Calculated properties

PET-OMat-S (machine-learned potential) predicts that SrCu₄Sb₂ (R3̄m) (lattice parameters set to SrCu₄As₂ values) (remark: without LO-TO splitting) has a top zone-centre optical mode of 236 cm^-1.
BEEF-vdW predicts that Y₃RhZn₂ (P4/mmm) (remark: without LO-TO splitting) has a top zone-centre optical mode of 180 cm^-1.
PBEsol predicts that InAl4Sb5 (Imm2) (+3% biaxial strain in the (001) plane, other dimensions held) (remark: without LO-TO splitting) has a top zone-centre optical mode of 292 cm^-1.
PET-OMAD-S (machine-learned potential) gives BaAl₂Te₄ (I422) (remark: without LO-TO splitting) a top zone-centre optical mode of 338 cm^-1.
MACE-MPA-0 (machine-learned potential) predicts that PdNiCuAl (I4̄m2) (remark: without LO-TO splitting) has a top zone-centre optical mode of 264 cm^-1.
PBEsol gives VPd2 (Cmcm) (on the lattice of VCu2) (remark: without LO-TO splitting) a top zone-centre optical mode of 332 cm^-1.
r2SCAN+D3(BJ) predicts that cadmium metatantalate (C2/m) (remark: without LO-TO splitting) has a top zone-centre optical mode of 857 cm^-1.
PET-MAD-S 1.6 (machine-learned potential) gives Y₃InS (Pm3̄m) (remark: without LO-TO splitting) a top zone-centre optical mode of 420 cm^-1.
SOGGA gives HfGeS2 (R-3m) (remark: without LO-TO splitting) a top zone-centre optical mode of 361 cm^-1.
r2SCAN gives In₄AlAs₄Sb (R3m) (remark: without LO-TO splitting) a top zone-centre optical mode of 353 cm^-1.
PBEsol gives InAl5As3Sb3 (P3m1) (-1% biaxial strain in the (11-20) plane) (remark: without LO-TO splitting) a top zone-centre optical mode of 372 cm^-1.
HSE06 predicts that W₂GaC (R3m) (remark: without LO-TO splitting) has a top zone-centre optical mode of 694 cm^-1.
vdW-DF3-opt1 predicts that ZrSe2 (R-3m) (remark: without LO-TO splitting) has a top zone-centre optical mode of 243 cm^-1.
In experiments on unstrained MnS2 (pyrite, Pa-3), the highest zone-centre phonon is 480 cm⁻¹ (powder, Raman scattering in diamond anvil cell). r2SCAN+rVV10 predicts that manganese disulphide (R3̄m) (biaxially strained by +1.2% in the (0001) plane) (remark: without LO-TO splitting) has a top zone-centre optical mode of 377 cm^-1.
PBEsol predicts that TeO3 (R-3c) (at 4 GPa) (remark: without LO-TO splitting) has a top zone-centre optical mode of 814 cm^-1.
HSE06 predicts that As₅AlN₃P₃ (P3m1) (remark: without LO-TO splitting) has a top zone-centre optical mode of 716 cm^-1.
HSE06 predicts that WAlB₄ (P6/mmm) (remark: without LO-TO splitting) has a top zone-centre optical mode of 931 cm^-1.
r2SCAN gives LiSe (Cmce) (remark: doubtful: it relaxed to a cell whose proportions differ from the given one's by over 8%; without LO-TO splitting) a top zone-centre optical mode of 304 cm^-1.
MACE-MPA-0+D3(BJ) (machine-learned potential) predicts that H₄GeNCl₃ (R3) (remark: without LO-TO splitting) has a top zone-centre optical mode of 3267 cm^-1.
PET-OMat-S (machine-learned potential) predicts that TiCuAl2 (P4mm) (remark: without LO-TO splitting) has a top zone-centre optical mode of 318 cm^-1.
r2SCAN gives Mg₂Zn₂SnGeO₈ (C2/m) (remark: without LO-TO splitting) a top zone-centre optical mode of 686 cm^-1.
SG4 gives Sn₆STe₅ (P3̄m1) (remark: without LO-TO splitting) a top zone-centre optical mode of 185 cm^-1.
PBEsol predicts that PbSi₃C₃Sn (Pm) (biaxially strained by +2% in the (001) plane) (remark: without LO-TO splitting) has a top zone-centre optical mode of 817 cm^-1.
PET-OMat-S (machine-learned potential) predicts that LaTi₂InC (P4/mmm) (remark: without LO-TO splitting) has a top zone-centre optical mode of 514 cm^-1.
PET-OMat-S+D3(BJ) (machine-learned potential) gives SrRuHgH₆ (R3m) (remark: without LO-TO splitting) a top zone-centre optical mode of 1832 cm^-1.
N12 gives Ti₂Sn (I4/mmm) (remark: without LO-TO splitting) a top zone-centre optical mode of 286 cm^-1.
MACE-MPA-0 (machine-learned potential) gives Nb₄Cu (C2/m) (remark: without LO-TO splitting) a top zone-centre optical mode of 197 cm^-1.
MACE-MPA-0 (machine-learned potential) predicts that Sr₅In (R32) (remark: without LO-TO splitting) has a top zone-centre optical mode of 123 cm^-1.
PET-OMAD-S (machine-learned potential) predicts that TaNbCu3Al3 (P4mm) (-1.5% biaxial strain in the (001) plane) (remark: without LO-TO splitting) has a top zone-centre optical mode of 365 cm^-1.
r2SCAN+rVV10 gives Pb₃Zn₂S₅ (R3m) (remark: without LO-TO splitting) a top zone-centre optical mode of 359 cm^-1.
r2SCAN gives Ga₄PNSb₂ (Pmm2) (remark: without LO-TO splitting) a top zone-centre optical mode of 504 cm^-1.
r2SCAN predicts that Ti5In (P-62m) (+1% biaxial strain in the (0001) plane) (remark: without LO-TO splitting) has a top zone-centre optical mode of 250 cm^-1.